MoTe2, freestanding sheet | DFT (PBEsol) | electron affinity (EA) 3.74 eV
WTe2, freestanding sheet, uniaxial strain εyy = +1.6%, y in-plane and ⊥ shortest lattice vector | PW91 | theoretical smallest direct gap 0.980 eV
wurtzite AlN in P63mc, -1% [11-20] uniaxial strain | PET-MAD-S 1.6 (machine-learned potential) | lowest optical phonon frequency at Γ (imaginary shown as negative) 245.4 cm⁻¹
SnGe5N8 in F-43m, +0.8% [001] uniaxial strain | DFT (PBE) | theoretical electronic band gap 1.34 eV
GeCTe4 in Cc | optB86b-vdW | conduction-band effective mass 0.52 m0
hexagonal GaN, +2% [1-100] uniaxial strain | GW (G₀W₀@PBE) | theoretical electronic band gap 2.39 eV [measured: unstrained GaN (wurtzite, P63mc): band gap = 3.51 eV (2 K)]
NiRu2Co in P-6m2 | WC | mean density of states in a window of roughly ±0.2 eV centred on EF 1.469 states/eV per atom | mean magnitude of the group velocity on the Fermi surface 2.669 10⁵ m/s | largest atomic spin magnetic moment 0.000 Bohr magnetons
ZrHfSrBaO6 in F-43m, under biaxial strain of -1% in the (001) plane | DFT-LDA | theoretical electronic band gap 3.24 eV
Al2TiLaO6 in I-42m, under 1.5 GPa | DFT (PBEsol) | theoretical electronic band gap 0.00 eV
Zn6S2Se3Te in Cm, -3.6% axial strain along [010] at fixed cross-section | DFT-LDA | theoretical electronic band gap 0.83 eV
NbSSe in P-6m2, -3% [0001] uniaxial strain | DFT-LDA | volume per atom 18.7 Å³ per atom
Al2LuYO6 in P-3m1, +2.4% [0001] uniaxial strain | r2SCAN meta-GGA | conduction-band effective mass 0.39 m0
PbSnSi in C2/m | DFT (PBEsol) | mean density of states in a window of roughly ±0.2 eV centred on EF 0.400 states/eV per atom
orthorhombic Ba2SiO4 in Pnma, (010) in-plane biaxial strain of +1.5%, no out-of-plane cell relaxation | DFT (PBEsol) | average nearest-neighbour interatomic distance 1.935 Å | shortest Ba–neighbor distance in the first coordination shell 2.622 Å | first-shell Ba bond distance (max.) 2.881 Å
NbTa3C4 in C2/c | MACE-MPA-0 (machine-learned potential) | volume per atom 11.3 Å³ per atom
ScYLa2O6 in Amm2 | r2SCAN meta-GGA (remark: doubtful: it includes the strain energy of another functional's geometry) | E_form -3.78 eV atom⁻¹